Simulation summary

When PdCo2PtGe2 in P-6m2 is calculated with DFT-LDA, the total magnetic moment per atom is 0.30 Bohr magnetons per atom.
When ZrMoN2 in P-3m1 is calculated with DFT (PBEsol) (remark: without LO-TO splitting), the ω_max(Γ) is 573 cm-1.
We ran DFT (PBE) on Si in I-43m (+3.6% uniaxial strain along [001], other dimensions held) and found that its min. optical phonon freq. at Γ (imag. as negative) is 121.1 cm-1 and its average ε∞ is 12.22. Experimentally, unstrained Si (Fd-3m) has an electronic permittivity of 11.9 (300 K).
We ran PET-OMat-S (machine-learned potential) on V2CoNiSi2 in R3m and found that its min. optical phonon freq. at Γ (imag. as negative) is 152.8 cm-1.
When monoclinic LaLuO3 (lanthanum lutetium oxide) in C2/m (ε = +2% along [100], all other strain components zero) is calculated with DFT (PBEsol) (remark: doubtful), the hole effective mass (harmonic mean over directions) is 2.116 mₑ.
When orthorhombic ordered PbTe0.5S0.5 in Imma is calculated with WC, the average volume per atom is 29.2 Å³/atom.
When orthorhombic RuCoNi2Si8 (ruthenium cobalt nickel silicide) in Cmmm (ε_biax = +1.5% in the (001) plane) is calculated with r2SCAN meta-GGA, the average volume per atom is 13.5 Å³/atom.
We ran PET-OMat-S (machine-learned potential) on rhombohedral Pt-Ir-Al compound Pt3IrAl4 in R3 and found that its bulk modulus B0 is 190 GPa.
When cubic ZrSiO4 (zirconium orthosilicate) in F-43m is calculated with DFT (PBEsol), the average volume per atom is 23.4 Å³/atom. As measured, ZrSiO4 (I41/amd) has a volume of 10.94 Å³/atom (diffraction).
We ran SevenNet-0 (machine-learned potential) on ZnTe in F-43m (-1.2% biaxial strain in the (001) plane) and found that its elastic strain energy is 1.229 meV atom⁻¹ and its ⟨σ∥⟩ (tension positive) is -0.558 GPa.
We ran PET-MAD-S 1.6+D3(BJ) (machine-learned potential) on TlLuO2 in R-3m (remark: without LO-TO splitting) and found that its ω_max(Γ) is 492 cm-1.
When orthorhombic Au-Ag-Sn compound Au3AgSn4 in Pmma is calculated with MACE-MPA-0 (machine-learned potential), the min. optical phonon freq. at Γ (imag. as negative) is 17.25 cm-1.